formula	space group	method	result	measured
orthorhombic Ge3Te4	P2_12_12_1	r2SCAN+rVV10	compression modulus 30 GPa	-
monoclinic BaMn2O4	P2_1/c	r2SCAN+rVV10	density ρ 5.32 g/cc; decomposition energy (negative if stable) 20 meV per atom; E_coh 5.41 eV per atom	-
ScMn6Ge6	P6/mmm	r²SCAN	volume per atom 14.2 A^3/atom	volume = 14.33 Å³/atom (diffraction)
hexagonal Rh2Sn3	P6_3/mmc	r²SCAN	shear modulus 45 GPa; Young's modulus of elasticity 121 GPa	-